DFT results

Within r²SCAN+SOC, Hf4CN3 (Cmmm) (on the lattice of Ti4CN3) is found to have a N(E) within ~0.2 eV of EF of 0.214 states/eV per atom.
Within r²SCAN, Ca3Al2Te6 (R3) is found to have an atomic volume of 38.4 Å³ per atom.
Within TM, Fe2CoIr6 (P-31m) is found to have a N(E) within ~0.2 eV of EF of 0.919 states/eV per atom, a spin polarization near the Fermi level of -8.35 % and a maximum spin magnetic moment on a single atom of 2.676 μB.
Within GGA-PBEsol, Rb2ZrClI3Br2 (Cm) is found to have a wavenumber of the lowest-lying optical phonon at the Brillouin zone centre (negative if imaginary) of 17.92 cm⁻¹, a one-third of the trace of the high-frequency dielectric tensor of 3.961 and a direction-averaged n(0) of 1.990.
RbMgAuTe2 (Cmme) was studied in rSCAN (remark: doubtful: it includes the strain energy of another functional's geometry), where its formation energy equals -0.87 eV atom⁻¹.
Pt2Ni4Al3Ge3 (I4/mmm) was studied in GGA-PBEsol, where its wavenumber of the lowest-lying optical phonon at the Brillouin zone centre (negative if imaginary) equals -48.05 cm⁻¹.
Within BLYP, Ta3C2 (R-3c) is found to have an atomic volume of 13.4 Å³ per atom.
LaAg2GeSi (I4mm) was studied in GGA-PBEsol, where its wavenumber of the lowest-lying optical phonon at the Brillouin zone centre (negative if imaginary) equals 82.06 cm⁻¹.
RbCdGaBr6 (P312) (on the lattice of RbCdInBr6) was studied in r²SCAN, where its average nearest-neighbour interatomic distance equals 2.705 Å and its average distance from the Ga site to its 6 nearest neighbors equals 2.573 Å.
Within r²SCAN+D3(BJ), Sc4GeO8 (C2/m) (remark: doubtful: it includes the strain energy of another functional's geometry) is found to have a formation energy of -3.32 eV atom⁻¹.
Within HSE, Nb2Pd (I4/mcm) ((001)-plane biaxial strain: -2.4%, cell clamped out of plane) is found to have a N(E) within ~0.2 eV of EF of 0.854 states/eV per atom, a strain energy of 31.39 meV per atom and an average in-plane stress (tensile positive) of -12.81 GPa.
RbCaAt3 (P63/mmc) was studied in GGA-PBEsol (remark: without LO-TO splitting), where its ω_max(Γ) equals 229 cm⁻¹.
Within GGA-PBEsol, Nb6C2ON3 (Cm) is found to have a bulk modulus B0 of 287 GPa.
Within AM05, AgZn2InS4 (I-42m) is found to have an electron band mass of 0.14 mₑ.
Sr2IrCd (Cm) ((001) biaxial strain, ε = +1.5%) was studied in GGA-PBEsol (remark: without LO-TO splitting), where its ω_max(Γ) equals 169 cm⁻¹.
aluminum nitride (F-43m) ((001) biaxial strain, ε = -3%) was studied in r²SCAN (remark: without LO-TO splitting), where its ω_max(Γ) equals 717 cm⁻¹. In experiments on AlN (F-43m), the highest zone-centre phonon is 646 cm⁻¹ (film, infrared spectroscopic ellipsometry).
ordered In0.25Al0.75P (P3m1) was studied in r²SCAN, where its a equals 3.937 Å, its cell parameter along the c axis equals 12.97 Å, its ρ_calc equals 3.047 g/cm3, its average nearest-neighbour interatomic distance equals 2.392 Å, its minimum distance from In to its nearest neighbors equals 2.486 Å and its largest In–ligand distance in the first coordination shell equals 2.554 Å.
Within r²SCAN+SOC, ordered AlP0.5Sb0.5 (R3m) (in the Ga2PSb lattice) is found to have a theoretical band gap of 0.47 eV.
CdSc2ZrO (P4/mmm) was studied in GGA-PBEsol, where its ab-plane ρ × λ equals 17.39 10⁻¹⁶ Ω m², its ρ0λ along c equals 13.28 10⁻¹⁶ Ω m², its Poisson's ratio (Hill) equals 0.243, its polycrystalline longitudinal sound velocity equals 6.019 km s⁻¹, its transverse sound velocity vt of the polycrystalline aggregate equals 3.508 km s⁻¹ and its elastic Debye temperature θD equals 450.2 K.
Ir3PtAl4 (P4/mmm) was studied in MS1, where its N(E) within ~0.2 eV of EF equals 0.191 states/eV per atom.
Within HSE, Sc2InSe (R-3m) (remark: doubtful: it includes the strain energy of another functional's geometry) is found to have a formation energy of -1.12 eV atom⁻¹.
1T-titanium disulfide (uniaxial [11-20] strain of +2%) was studied in LDA, where its atomic volume equals 17.5 Å³ per atom. In experiments on unstrained TiS2 (P-3m1), the volume is 18.96 Å³/atom (diffraction).
PbSiP2 (I-42d) (in the CdSiP2 lattice) was studied in HSE, where its theoretical band gap equals 0.00 eV.
BaWSe4 (I41/amd) was studied in GGA-PBEsol (remark: doubtful), where its one-third of the trace of the high-frequency dielectric tensor equals 5.957 and its direction-averaged n(0) equals 2.441.
Within PET-MAD-S 1.6 (machine-learned potential), MgGaTlSe2Te2 (C2) (shear strain of +1.5% between the [001] and [010] directions) is found to have a wavenumber of the lowest-lying optical phonon at the Brillouin zone centre (negative if imaginary) of 54.82 cm⁻¹.
YAl2 (P6/mmm) was studied in GGA-PBEsol, where its theoretical band gap equals 0.00 eV. In the lab, YAl2 (Fd-3m) shows a band gap of 0 eV (a metal, no gap).
ZrNi2Si2 (I4/mmm) (+0.75% uniaxial strain along [001]) was studied in PET-OMAD-S (machine-learned potential), where its atomic volume equals 13.4 Å³ per atom. Experiment gives unstrained ZrNi2Si2 (I4/mmm) a volume of 13.61 Å³/atom (diffraction).
Within GGA-PBEsol, HfMoZrCN2 (Cmcm) is found to have a formation energy of -1.08 eV atom⁻¹.
Within GGA-PBEsol, KLiSnS2 (C2/m) (at 4 GPa) is found to have an atomic volume of 21.9 Å³ per atom.
Mn2B2Si (Cmmm) ((001) biaxial strain, ε = -1.6%) was studied in r²SCAN, where its largest Si–ligand distance in the first coordination shell equals 2.151 Å and its strain perpendicular to the (001) plane equals 1.010 %.
Cd3Hg2STe4 (Imm2) was studied in Stillinger-Weber (force field), where its bulk modulus B0 equals 46 GPa.
Cs3Ag2Br (P4/mmm) (on the lattice of Cs3Ag2I) was studied in SCAN0, where its theoretical band gap equals 1.39 eV.